Calculated properties

Q: What does r²SCAN give for SnTi₂Pb₃O₉ (P4mm) (-0.8% biaxial strain in the (001) plane)?
A: The lattice parameter along the a axis is 3.930 angstrom, the c-axis lattice parameter is 12.75 angstrom, the theoretical density is 8.269 g/cm3, the ⟨d_NN⟩ is 2.045 angstrom, the minimum first-shell distance around Ti is 1.784 angstrom and the longest Ti–X distance (X = first-shell neighbor) is 2.352 angstrom.

Task: estimate the rVV10 result for SnGe3TeSe3 (Pm) (+1.6% biaxial strain in the (001) plane).
Answer: lattice parameter along the a axis 4.635 angstrom, unit cell dimension b 4.171 angstrom, c-axis lattice parameter 11.56 angstrom, theoretical density 5.212 g/cm3, ⟨d_NN⟩ 2.669 angstrom and minimum first-shell distance around Te 2.821 angstrom

Q: What does PBEsol give for Na2YSe2F (Cmmm)?
A: The lattice parameter along the a axis is 7.554 angstrom, the unit cell dimension b is 8.528 angstrom, the c-axis lattice parameter is 4.398 angstrom, the theoretical density is 3.655 g/cm3 and the ⟨d_NN⟩ is 2.564 angstrom.

Q: What does PBE give for ordered Ge₀.₅Si₀.₅O₂ (P6₃) (at 6 GPa)?
A: The lattice parameter along the a axis is 4.865 angstrom, the c-axis lattice parameter is 8.866 angstrom, the theoretical density is 3.011 g/cm3, the ⟨d_NN⟩ is 1.632 angstrom, the minimum first-shell distance around O is 1.596 angstrom and the longest O–X distance (X = first-shell neighbor) is 1.742 angstrom.

Q: What does PBE+D3(BJ) give for I-AuBr (I4₁/amd)?
A: The lattice parameter along the a axis is 7.030 angstrom, the c-axis lattice parameter is 9.073 angstrom, the theoretical density is 8.202 g/cm3, the ⟨d_NN⟩ is 2.433 angstrom, the minimum first-shell distance around Br is 2.433 angstrom and the longest Br–X distance (X = first-shell neighbor) is 2.433 angstrom.
Experiment gives AuBr (I41/amd) a = 6.94, c = 9.252 Å (diffraction). Experiment gives AuBr (tetragonal) a density of 8.2 g/cm³ (298 K).

Q: What does r²SCAN give for ordered PbSe₀.₆Te₀.₄ (C2/m) (-2.4% biaxial strain in the (0001) plane)?
A: The lattice parameter along the a axis is 7.559 angstrom, the unit cell dimension b is 4.361 angstrom, the c-axis lattice parameter is 18.86 angstrom, the theoretical density is 8.238 g/cm3, the ⟨d_NN⟩ is 3.121 angstrom and the minimum first-shell distance around Te is 3.217 angstrom.

Task: estimate the PBEsol result for a 2D slab of GaTe.
Answer: lattice parameter along the a axis 4.065 angstrom, unit cell dimension b 23.46 angstrom, ⟨d_NN⟩ 2.545 angstrom and thickness d from the bottommost to the topmost atom 5.455 angstrom

Task: estimate the PBE result for Cu₃CSe (Pmmm).
Answer: lattice parameter along the a axis 2.790 angstrom, unit cell dimension b 3.831 angstrom, c-axis lattice parameter 6.519 angstrom, theoretical density 6.710 g/cm3, ⟨d_NN⟩ 2.096 angstrom and minimum first-shell distance around Cu 1.916 angstrom